DFT results

Within r2SCAN, Pt$_{15}$SiB$_{16}$ in Cm, #8 is found to have a magnetization M of 0.00 μ_B/atom.

Within r2SCAN+rVV10, Hg$_{3}$VO$_{2}$F$_{6}$ in R$\bar{3}$m, #166 is found to have a calculated density of 7.87 g/cm³, an E$_{hull}$ (compound itself excluded from the hull) of 1 meV/atom and a cohesive energy of the solid of 3.47 eV atom⁻¹.

Within G0W0 with the Wannier-Mott model (from r2SCAN), KGe$_{3}$AsP$_{2}$ in Pmc2$_{1}$, #26 (remark: with the binding by the Wannier-Mott model) is found to have an energy of the lowest-lying direct excitonic state at the G₀W₀+BSE level of 2.10 eV.

Within r2SCAN, V$_{4}$Zn$_{5}$ in I4/mmm, #139 is found to have a G-modulus of 59 GPa and a tensile modulus of 150 GPa.

NdThCo4 in Pmmm was studied in r2SCAN (remark: 4f moments left out), where its max. atomic moment equals 1.72 μB, its saturation magnetic polarisation J$_{s}$ equals 0.00 T, its spin polarization ratio at the Fermi energy (absolute value) equals 0.00 % and its E(lowest non-FM order) − E(FM) equals -34 meV per magnetic atom.

Within r2SCANh, CaLaFeMoO$_{6}$ in Pc, #7 is found to have a max. atomic moment of 3.88 μB, a saturation magnetic polarisation J$_{s}$ of 0.29 T and an E(lowest non-FM order) − E(FM) of 56 meV per magnetic atom.

Within r2SCAN, TiAg$_{3}$ in P4/nmm, #129 is found to have a G-modulus of 36 GPa and a tensile modulus of 97 GPa.

Within HSE06, Mg$_{7}$MnTa$_{16}$O$_{48}$ in Fmmm, #69 is found to have a calculated density of 7.84 g/cm³ and an E$_{hull}$ (compound itself excluded from the hull) of 4 meV/atom.

A neutral Zn vacancy in Ca2Ni7ZnP3 in I-4m2 (Zn-rich) was studied in r2SCAN, where its defect formation enthalpy ΔH$_{f}$ equals 2.52 eV.

As measured, TiN (Fm-3m) has a shear modulus of 192 GPa (cubic) and a Young's modulus of 350 GPa. Within r2SCAN, rock-salt titanium mononitride is found to have a G-modulus of 203 GPa and a tensile modulus of 495 GPa.

Within r2SCAN, Ce$_{2}$InO$_{2}$ in I4/mmm, #139 is found to have a computed band gap of 0.00 eV.

Within r2SCAN, the (1 1 4) Mg$_{3}$CdZn$_{12}$Te$_{16}$ surface in I$\bar{4}$m2, #119 is found to have a surface energy γ of 0.32 J m-2.

SrWN3 in P21/c was studied in r2SCAN, where its volume per atom equals 14.9 Å3/atom.

Within r2SCAN, the (1 0 1) KMgIn$_{3}$ surface in I$\bar{4}$m2, #119 (remark: on the second side of (101), next to In and Mg) is found to have a r2SCAN activation energy for H$_{2}$ dissociation from the gas phase of 0.645 eV, an E$_{FS}$(H$_{2}$ dissociation, adjacent fragments, r²SCAN) of -0.16 eV and a TS energy for H$_{2}$ bond scission calculated with the r2SCAN meta-GGA of 0.65 eV.

Within r2SCAN+rVV10, ZnIn$_{2}$TeS$_{3}$ in P2/m, #10 is found to have a ΔE$_{vac}$ across an isolated layer of 0.00 eV.

Within r2SCAN, ScZr$_{2}$NbC$_{4}$ in R$\bar{3}$m, #166 is found to have a bulk modulus of 226 GPa.

As measured, SrAl2O4 (P21) has an optical gap of 6.5 eV (onset of fundamental absorption in VUV spectra). beta-strontium aluminate in P6$_{3}$, #173 was studied in HSE06, where its computed direct band gap equals 5.83 eV.

In experiments on BaZrO3 (Pm-3m), the electronic permittivity is 4. Within r2SCAN, BZO (BaZrO$_{3}$) in P6$_{3}$/mmc, #194 is found to have a r2SCAN high-frequency relative permittivity of 4.29.

Within r2SCAN, Co$_{2}$Pt$_{3}$ in R$\bar{3}$m, #166 is found to have a max. atomic moment of 2.14 μB, a saturation magnetic polarisation J$_{s}$ of 0.00 T, a spin polarization ratio at the Fermi energy (absolute value) of 0.00 % and an E(lowest non-FM order) − E(FM) of -8 meV per magnetic atom.

Within r2SCAN, Ti$_{3}$SnC$_{4}$ in Pm$\bar{3}$m, #221 is found to have a calculated density of 5.89 g/cm³, an E$_{hull}$ (compound itself excluded from the hull) of 523 meV/atom, a cohesive energy of the solid of 6.18 eV atom⁻¹ and a density of states at the Fermi energy of 0.14 per eV per atom.

Within the study of adsorption in HSE06 (starting from r2SCAN's structures), the (001) surface of Hf3Ni5 in Cmcm is found to have a HSE06 adsorption energy of OH of -1.84 eV, a chlorine adsorption energy calculated with the HSE06 hybrid functional of -2.26 eV and a difference in adsorption energy (Cl minus OH) at the HSE06 level of -0.418 eV.

Within the study of doping limits (r2SCAN+rVV10, against HSE06's band edges), Ga5As3Te3 in Pc is found to have a p-type doping limit relative to the valence band maximum of -0.38 eV and an upper limit of the Fermi level under n-type doping, measured down from the CBM of 0.085 eV.

Within r2SCAN, SrY in P$\bar{3}$m1, #164 is found to have a G-modulus of 13 GPa and a tensile modulus of 32 GPa.

the (0 0 1) TiV$_{3}$ surface in P4/nmm, #129 was studied in RPBE, where its ΔE$_{ads}$ of undissociated CO$_{2}$ at the RPBE level equals -3.06 eV.